AuCu3-type ThSn3: theory against experiment

Band gap. Calculations give 0.00 eV with LDA, 0.00 eV with AM05+SOC, 0.00 eV with PBE, 0.00 eV with r²SCAN+SOC, 0.00 eV with r²SCAN+rVV10, 0.00 eV with LDA (VWN), 0.00 eV with optB86b-vdW, 0.00 eV with PBEsol, 0.00 eV with SCAN, 0.00 eV with r²SCAN and 0.00 eV with rSCAN. Experiment gives 0 eV (L1_2, a metal, no gap).

Density. Calculations give 9.28 g/cm³ with r²SCAN+rVV10, 9.05 g/cm³ with PBE, 9.15 g/cm³ with r²SCAN and 9.48 g/cm³ with PBEsol. In the lab it is 9.3 g/cm³ (L12, 298 K, X-ray powder diffraction).

Superconducting temperature. Calculations give 1.6 K with anisotropic Eliashberg theory in PBEsol, 3.1 K with anisotropic Eliashberg theory in r²SCAN, 1.5 K with isotropic Eliashberg theory in PBEsol and 2.9 K with isotropic Eliashberg theory in r²SCAN. Experiment gives 3.33 K (L1_2).

Volume. Calculations give 25.74 Å³/atom with PBEsol, 26.3 Å³/atom with r²SCAN+rVV10, 26.71 Å³/atom with r²SCAN+SOC, 26.69 Å³/atom with r²SCAN, 26.65 Å³/atom with rSCAN, 26.43 Å³/atom with optB86b-vdW, 26.96 Å³/atom with SevenNet-0 (machine-learned potential), 26.1 Å³/atom with PET-MAD-S 1.6 (machine-learned potential), 27.05 Å³/atom with PET-OMat-S (machine-learned potential) and 26.99 Å³/atom with PBE. Experiment gives 26.31 Å³/atom (diffraction).

Lattice constant a. Calculations give 4.743 Å with r²SCAN. Measurements give 4.718 Å (L12, 298 K, X-ray powder diffraction) and 4.719 Å (L1_2).